We ran HSE06 on the (10-10) surface of KRhTe2 (space group P-3m1) (10.6 Å film) and found that its calculated band gap Eg is 0.58 eV. When Y3Te2Se (space group I4/mmm, #139) is calculated with HISS, the calculated band gap Eg is 0.00 eV. When a (11-20)-oriented surface of CdHgSeTe (space group R3m, #160) (6.7 Å thick film) is calculated with HSE06, the calculated band gap Eg is 1.67 eV. We ran HISS on a (100)-oriented surface of Cs2SnBr4I2 (space group I4/mmm, #139) (15.9 Å thick film) and found that its calculated band gap Eg is 2.48 eV. As measured, Cs2SnBr4I2 (alloy, Fm-3m) has an optical gap of 1.63 eV (film, UV-vis-NIR absorption edge). When a (001)-oriented surface of SrLa2SnO6 (strontium lanthanum tin oxide) (space group P2_1/c, #14) (9.0 Å thick film) is calculated with N12, the calculated band gap Eg is 2.14 eV. When a (110)-oriented film of TaAuAg intermetallic (thickness t ≈ 8 Å) is calculated with PBEsol, the calculated band gap Eg is 0.00 eV. When a (100)-oriented surface of InGaAs2 (indium gallium arsenide) (space group P-4m2, #115) (6.2 Å thick film) is calculated with AM05, the calculated band gap Eg is 0.32 eV. Experimentally, Ga0.5In0.5As (alloy, F-43m) has a band gap of 0.72 eV (polycrystal, 300 K, direct, n = 5e16 to 2.5e18 cm-3, photoconductivity). When Ge4Zn2O4Br3Cl (space group P1, #1) is calculated with LDA, the calculated band gap Eg is 2.21 eV. When GaAlBAs3 (space group Imm2, #44) is calculated with HISS, the calculated band gap Eg is 1.72 eV. When the (11-20) surface of Au3In4Bi3 (space group P3m1) (6.7 Å film) is calculated with HSE06, the calculated band gap Eg is 0.00 eV. When Sc4BiTe3 (scandium bismuth telluride) (space group Pmmm, #47) is calculated with PBEsol, the calculated band gap Eg is 0.00 eV. We ran HISS on a (100)-oriented surface of TlHBr2 (space group I4/mcm, #140) (7.3 Å thick film) and found that its calculated band gap Eg is 4.14 eV.